Simulation summary

[GGA-PBEsol] tetragonal sodium copper carbide NaCuC2 in P4/mmm, No. 123, +1% [100] uniaxial strain (remark: doubtful): εs = 7
[r²SCAN] cubic Zr-Cu-Ga compound Zr6CuGa in Pm-3, No. 200: DOS within ~0.2 eV of EF = 0.871 states/eV per atom
[HSE03] orthorhombic Ca-Au-Ag compound CaAuAg in Imm2, No. 44: DOS within ~0.2 eV of EF = 0.327 states/eV per atom
[r²SCAN] CsTl2I3 in P-3m1, on the lattice of CsK2I3: computed minimum direct band gap = 3.085 eV
[GGA-PBEsol] orthorhombic Y2S3 (yttrium sulfide) in Fddd, No. 70: volume = 25 Å³/atom; vs experimental value: Y2S3 (P21/m): volume 23.57 Å³/atom (293 K, diffraction)
[HLE16] tetragonal Ge1 Li2 Pb1 S4 in I-42m, No. 121: one-third of the trace of the high-frequency dielectric tensor = 5.588, direction-averaged n(0) = 2.364, birefringence (ne − no) = 0.009
[r²SCAN] CaSe in F-43m: εs = 6; vs experimental value: CaSe (Fm-3m): static permittivity 7.8
[mBEEF] rhombohedral Be1 Hg3 S3 Te1 in R3m, No. 160, -0.8% [1-100] uniaxial strain: strain energy Es = 0.244 meV per atom, uniaxial stress (tension positive) = -0.373 GPa
[GGA-PBEsol] LuAu2AgGa2 in P-3m1: lowest optical phonon frequency at Γ (imaginary shown as negative) = 42.23 cm⁻¹
[GGA-PBEsol] rhombohedral Al2 As3 In3 Sb2 in R3m, No. 160, (10-10)-plane biaxial strain: +3%: strain energy Es = 15.04 meV per atom, mean in-plane stress (negative in compression) = 2.807 GPa
[GGA-PBEsol] omega-titanium, -1.5% [0001] uniaxial strain: volume = 16 Å³/atom; vs experimental value: unstrained Ti (P63/mmc): volume 17.64 Å³/atom (diffraction)
[PET-MAD-S 1.6 (machine-learned potential)] monoclinic Ga1 In5 P2 Sb4 in Cm, No. 8: formation energy from the elements = -0.2 eV atom⁻¹
[PET-OMat-S (machine-learned potential)] monoclinic Pd-Au-Zn compound PdAuZn10 in C2/m, No. 12: K0 = 85 GPa
[HSE] cubic ordered Mo0.75W0.25O2 in Pm-3m, No. 221: formation energy from the elements = -1.8 eV atom⁻¹
[AM05] orthorhombic ScNbO4 (scandium niobate) in Cmc2_1, No. 36, (001)-plane biaxial strain: +2.4%: volume = 13 Å³/atom
[r²SCAN] trigonal Co-Pd-Ag-In compound CoPdAg2In in P3m1, No. 156, (0001)-plane biaxial strain: +2.4% (remark: without LO-TO splitting): maximum zone-center phonon frequency (no LO-TO splitting) = 191 cm⁻¹
[PBEsol+DMFT] tetragonal magnesium ruthenium arsenide MgRuAs in P4/nmm, No. 129: computed E_gap = 0.0 eV
[r²SCAN] monoclinic Zr-Sc-Rh compound ZrScRh10 in C2/m, No. 12, -2.25% [100] uniaxial strain: cell length a = 7.548 Å, cell parameter along the b axis = 7.777 Å, length of lattice vector c = 6.233 Å, density = 11.10 g/cc, average nearest-neighbor distance = 2.676 Å, shortest Zr–X distance (X in the first shell) = 2.709 Å
[GAM] cubic Cu-Sn-Bi compound CuSnBi in F-43m, No. 216, P = 1.5 GPa: lowest optical phonon frequency at Γ (imaginary shown as negative) = 81.93 cm⁻¹
[HSE] orthorhombic F5 K1 Na1 O1 Rb1 Ti1 in Imm2, No. 44: computed minimum direct band gap = 6.225 eV
[GGA-PBEsol] tetragonal Ca-Zn-Al compound Ca4ZnAl in P4/mmm, No. 123: DOS within ~0.2 eV of EF = 0.779 states/eV per atom, orientationally averaged unscreened plasma frequency = 3.938 eV, intraband plasma energy for polarisation parallel to the basal plane = 3.859 eV, bare c-axis plasma frequency ωp,c = 4.090 eV, product of resistivity and electron mean free path, averaged over directions = 15.80 10⁻¹⁶ Ω m², product of resistivity and electron mean free path in the ab plane = 16.40 10⁻¹⁶ Ω m²
[GGA-PBEsol] orthorhombic indium aluminum nitride InAl2N3 in Imm2, No. 44, (010)-plane biaxial strain: +1%: volume = 12 Å³/atom
[HSE] hexagonal Zr-Pt-Ga compound ZrPtGa in P6_3/mmc, No. 194, +1.5% [11-20] uniaxial strain: volume = 17 Å³/atom
[r²SCAN] rhombohedral strontium calcium bismuth bromide SrCaBiBr in R3m, No. 160: lowest optical phonon frequency at Γ (imaginary shown as negative) = 47.33 cm⁻¹
[PBEsol+SOC] monoclinic VCl2 (vanadium(II) chloride) in C2/m, No. 12, shear strain of +4.5% between the [010] and [001] directions: largest atomic spin magnetic moment = 2.499 Bohr magnetons, magnitude of the largest atomic orbital magnetic moment = 0.030 Bohr magnetons
[GGA-PBEsol] monoclinic Al1 As2 Ga2 In1 N2 in Pm, No. 6 (remark: without LO-TO splitting): maximum zone-center phonon frequency (no LO-TO splitting) = 559 cm⁻¹
[DD-r2SCANH] cristobalite-type aluminum phosphate in I-4, No. 82: computed minimum direct band gap = 10.65 eV
[HSE12s] trigonal Y-Ag-Zn compound Y3AgZn2 in P-3m1, No. 164: volume = 24 Å³/atom
[r2SCAN+rVV10] orthorhombic PbO (lead(II) oxide) in Pnma, No. 62, (100)-plane biaxial strain: -1%: computed E_gap = 2.0 eV; vs experimental value: PbO (P4/nmm): band gap 1.94 eV (an indirect gap, at 300 K, by optical absorption, on a single crystal)
[r2SCAN+D3(BJ)] trigonal Mo1 S1 Se3 V1 in P3m1, No. 156, at the lattice parameters of TaMoSSe3 (remark: without LO-TO splitting): maximum zone-center phonon frequency (no LO-TO splitting) = 424 cm⁻¹
[r2SCAN+D3(BJ)] K2ZrTeO6 in Fm-3m: lowest optical phonon frequency at Γ (imaginary shown as negative) = 140.8 cm⁻¹, one-third of the trace of the high-frequency dielectric tensor = 3.939, direction-averaged n(0) = 1.985, birefringence (ne − no) = 0.000
[MACE-MPA-0 (machine-learned potential)] tetragonal scandium cobalt iron germanide ScCoFeGe2 in I-4m2, No. 119 (remark: without LO-TO splitting): maximum zone-center phonon frequency (no LO-TO splitting) = 273 cm⁻¹